Q: What does DFT (r2SCAN) give for a neutral vacant Se site in orthorhombic Au2BaSe4Si (I222) (supercell of 32 atoms)?
A: The theoretical largest spacing between adjacent energy levels near the Fermi level is 1.377 eV and the theoretical ε(lowest unoccupied) − ε(highest occupied) is 1.377 eV.

Task: estimate the DFT (r2SCAN) result for Sc3In2AlN6 (P-3m1).
Answer: theoretical largest spacing between adjacent energy levels near the Fermi level 1.911 eV and theoretical ε(lowest unoccupied) − ε(highest occupied) 1.911 eV

Task: estimate the hybrid DFT (HSE06) result for Na on the Pb site (site 1 of 2) in orthorhombic lead(II,IV) oxide (Pbam) (substituted fraction x = 1/12).
Answer: theoretical largest spacing between adjacent energy levels near the Fermi level 1.288 eV and theoretical ε(lowest unoccupied) − ε(highest occupied) 0.000 eV
As measured, undoped Pb3O4 (red lead, P42/mbc) has a band gap of 2.25 eV.

Q: What does DSH+SOC give for Cu on the Li site (site 1 of 2) in monoclinic HLi3O4Te (P21/m) (substituted fraction x = 1/12)?
A: The theoretical largest spacing between adjacent energy levels near the Fermi level is 5.571 eV and the theoretical ε(lowest unoccupied) − ε(highest occupied) is 5.571 eV.

Task: estimate the HISS result for V3O7 (Pmmn) (remark: doubtful).
Answer: theoretical largest spacing between adjacent energy levels near the Fermi level 3.049 eV

Task: estimate the HISS+SOC result for Be on the Ru site in FeSi-type GeRu (dopant: Be, 25%).
Answer: theoretical largest spacing between adjacent energy levels near the Fermi level 0.529 eV and theoretical ε(lowest unoccupied) − ε(highest occupied) 0.529 eV
In experiments on undoped GeRu (B20 cubic, P213), the band gap is 0.15 eV (ceramic, electrical resistivity).

Q: What does DFT (r2SCAN) give for C on the O site (next to 2 Ni and 1 W) in wolframite nickel(II) tungstate (substituted fraction x = 1/16) (remark: not the ground state; doubtful)?
A: The theoretical largest spacing between adjacent energy levels near the Fermi level is 0.376 eV.
When undoped NiWO4 (wolframite, P2/c) is measured, the band gap is 2.97 eV.

Q: What does hybrid DFT (HSE06) give for Cl substituting for Se (site 1 of 2) in NaRhSe2 (R3m) (12.5% Cl)?
A: The theoretical largest spacing between adjacent energy levels near the Fermi level is 1.188 eV and the theoretical ε(lowest unoccupied) − ε(highest occupied) is 0.000 eV.